ordered YSc₁.₅Al₀.₅N₃ (No. 6), neutral Y on the Sc site (Y_Sc) (site 1 of 3), simulation box of 24 atoms by TASK → calculated widest DOS gap near the Fermi level E_F 0.981 eV, calculated energy gap between occupied and unoccupied states 0.981 eV
SrSiO₃ (strontium metasilicate) (No. 33), substitutional Sb on the Si site (Sb_Si), 1/8 substitution by HSE06 → calculated widest DOS gap near the Fermi level E_F 2.156 eV, calculated energy gap between occupied and unoccupied states 2.063 eV, total spin moment m_s of the cell 1 Bohr magnetons, largest atomic spin magnetic moment 0.274 Bohr magnetons
3R-silver indium oxide, substitutional Cr on the Ag site (Cr_Ag), Cr doping level: 25% by PBEsol (remark: doubtful: the moment doesn't fit the electron count, so bands are partly filled on this k-mesh) → calculated widest DOS gap near the Fermi level E_F 0.249 eV, calculated energy gap between occupied and unoccupied states 0.000 eV [expt.: undoped AgInO2 (α, delafossite, R-3m): band gap = 1.92 eV]
MgVO₂ (magnesium vanadium oxide) (No. 141) by SOGGA11-X → calculated widest DOS gap near the Fermi level E_F 5.365 eV, calculated energy gap between occupied and unoccupied states 5.365 eV, largest atomic spin magnetic moment 2.630 Bohr magnetons
LiAg2SbSe4 (I-4), Cd substituting for Ag (site 2 of 2), 1 in 8 by HSE06 (remark: doubtful) → calculated widest DOS gap near the Fermi level E_F 0.836 eV, total spin moment m_s of the cell 0.249 Bohr magnetons, largest atomic spin magnetic moment 0.020 Bohr magnetons
In₃GaAl₂Sb₆ (indium gallium aluminum antimonide) (No. 3), substitutional Tl on the Al site (Tl_Al), 1/4 substitution by mBJ → calculated widest DOS gap near the Fermi level E_F 0.486 eV, calculated energy gap between occupied and unoccupied states 0.486 eV
thortveitite-type zinc pyrovanadate by mBJ → calculated widest DOS gap near the Fermi level E_F 2.703 eV, calculated energy gap between occupied and unoccupied states 2.703 eV
Sc₃InAl₂N₆ (scandium indium aluminum nitride) (No. 47), substitutional Sn on the Al site (Sn_Al), 1/8 substitution by SCAN+rVV10 → calculated widest DOS gap near the Fermi level E_F 1.319 eV, calculated energy gap between occupied and unoccupied states 0.000 eV
rhombohedral AlBiO₃ (No. 161), substitutional Ga on the Al site (Ga_Al), 1/8 substitution by M08-HX → calculated widest DOS gap near the Fermi level E_F 7.114 eV, calculated energy gap between occupied and unoccupied states 7.114 eV
Cd₇S₆Se (No. 160), substitutional Te on the S site (Te_S) (site 2 of 6), 1/18 substitution by DD-RSH-CAM → calculated widest DOS gap near the Fermi level E_F 1.982 eV, calculated energy gap between occupied and unoccupied states 1.982 eV
3R-CuLaO₂ by r2SCAN+D3(BJ)-ATM → calculated widest DOS gap near the Fermi level E_F 2.742 eV, calculated energy gap between occupied and unoccupied states 2.742 eV
K8CaSe9 (Cm), far pair by r2SCAN+rVV10 → calculated widest DOS gap near the Fermi level E_F 0.623 eV, calculated energy gap between occupied and unoccupied states 0.623 eV
BaAs2O6 (C2/c), Sb substituting for As (6-fold site), 1 in 8 by HSEsol → calculated widest DOS gap near the Fermi level E_F 5.099 eV, calculated energy gap between occupied and unoccupied states 5.099 eV
Cu3PS4 (I-42m), Si substituting for P, 1 in 4 by r²SCAN → calculated widest DOS gap near the Fermi level E_F 1.222 eV, calculated energy gap between occupied and unoccupied states 0.000 eV
SrYCuSeTe2 (Cmcm) by r2SCAN+rVV10 → calculated widest DOS gap near the Fermi level E_F 0.884 eV, calculated energy gap between occupied and unoccupied states 0.884 eV
Cd7HgS2Se6 (P3m1) by r2SCAN+D3(BJ) → calculated widest DOS gap near the Fermi level E_F 0.962 eV, calculated energy gap between occupied and unoccupied states 0.962 eV
ZnMoO₄ (zinc molybdate), substitutional Cd on the Zn site (Cd_Zn) in a sheet, 1/6 substitution by HISS → calculated widest DOS gap near the Fermi level E_F 5.124 eV, calculated energy gap between occupied and unoccupied states 5.124 eV
CdZn₁₁S₂Se₁₀ (No. 1), middle one of the dopant pairs by r2SCAN+SOC → calculated widest DOS gap near the Fermi level E_F 1.736 eV, calculated energy gap between occupied and unoccupied states 1.736 eV
ordered In₀.₇₅Ga₀.₂₅P₀.₇₅As₀.₂₅ (No. 38), neutral missing P atom (v_P) (next to 1 Ga and 3 In), simulation box of 32 atoms by r²SCAN (remark: doubtful) → calculated widest DOS gap near the Fermi level E_F 0.518 eV
PtSn₂S₂Se₄ (No. 156), neutral missing Se atom (v_Se) (site 2 of 4), simulation box of 36 atoms by N12-SX → calculated widest DOS gap near the Fermi level E_F 0.555 eV, calculated energy gap between occupied and unoccupied states 0.555 eV
BaTiO₃ (barium titanium oxide) (No. 11), substitutional Y on the Ba site (Y_Ba), 1/6 substitution by BEEF-vdW → calculated widest DOS gap near the Fermi level E_F 3.602 eV, calculated energy gap between occupied and unoccupied states 0.195 eV [expt.: undoped BaTiO3 (perovskite, P4mm): band gap = 3.22 eV]
Ba₂SrReO₆ (barium strontium rhenium oxide) (No. 148), neutral missing Ba atom (v_Ba), simulation box of 30 atoms by r2SCAN+rVV10 → calculated widest DOS gap near the Fermi level E_F 2.121 eV, calculated energy gap between occupied and unoccupied states 0.000 eV
Na₃PoF (No. 221), neutral missing F atom (v_F), simulation box of 40 atoms by LDA → calculated widest DOS gap near the Fermi level E_F 0.720 eV, calculated energy gap between occupied and unoccupied states 0.000 eV
3R-gallium(II) selenide, substitutional Zr on the Ga site (Zr_Ga) (site 1 of 2), 1/14 substitution by HSE06+D3(BJ) (remark: doubtful) → calculated widest DOS gap near the Fermi level E_F 0.759 eV [expt.: undoped GaSe (R3m): band gap = 2.0 eV]